Computed values

Ni5Nb2O10 (Cmmm) / r²SCAN+U / computed band gap 1.28 eV
CuAlI4 (I-4) / r²SCAN+rVV10 / computed band gap 2.99 eV
Li8Sr (Fm-3m) / r2SCAN / net moment 0.00 μB/atom
Si(SeO3)2 (P21/c) / PBE / computed band gap 4.40 eV
LiLuTeSe (R3m) / r2SCAN / energy of formation -1.66 eV/atom
LuTa2WB8 (P6/mmm) / r2SCAN / volume 9.4 Å³/atom
Ge2Si7Cl (R-3m) / r²SCAN+rVV10 / computed band gap 0.67 eV
NbI3 (C2/m) / r²SCAN+rVV10 / volume 36.4 Å³/atom
ZnBe2N2 (P42/nmc) / HSE06 / net moment 0.00 μB/atom
ZrH (R-3) / r2SCAN / volume 12.5 Å³/atom; vs experiment: ZrH (P42/mmc): volume 13.01 Å³/atom (diffraction)
thiospinel MnSc2S4 / PBE / energy of formation -1.56 eV/atom
SiHS (R-3) / r2SCAN / density 1.33 g/cm³ / energy above competing phases 45 meV/atom / cohesive energy 3.67 eV/atom
RbBaPt4 (Cmmm) / r2SCAN / volume 23.5 Å³/atom
NaCaYF6 (P3) / r2SCAN / bulk modulus 89 GPa
LiCoF4 (P21/c) / r2SCAN / density 3.69 g/cm³ / energy above competing phases -22 meV/atom / cohesive energy 4.17 eV/atom
CrMn (Pm-3m) / PBE / energy of formation 0.09 eV/atom
Li4Sc2Nb2C3 (P-3m1) / r2SCAN / density 3.04 g/cm³ / cohesive energy 4.98 eV/atom / states at Fermi level 0.337 per eV per atom
CaCo4O5 (P21) / r²SCAN+U / density 4.61 g/cm³ / energy above competing phases 37 meV/atom
Li2CrCl2F2 (Fdd2) / r²SCAN+U / energy of formation -2.34 eV/atom
Rh2Ir2Pt2Al7 (R-3m) / r2SCAN / energy of formation -1.09 eV/atom
Co3O4 (Fd-3m) / r2SCAN / bulk modulus 230 GPa; vs experiment: bulk modulus 190 GPa
Pd2PtCu (P42/mmc) / r2SCAN (remark: the magnetic order is undecided) / largest atomic moment 0.27 μB / magnetisation 0.12 T / size of the spin polarisation at Fermi level 19 % / lead of parallel spins over the best other order 2 meV per magnetic atom
VCrAs2 (P4/mmm) / r2SCAN / volume 17.1 Å³/atom
SmSbTe (P4/nmm) / PBEsol / energy to lift an f electron into the empty bands, in the Hubbard-I limit 6.4 eV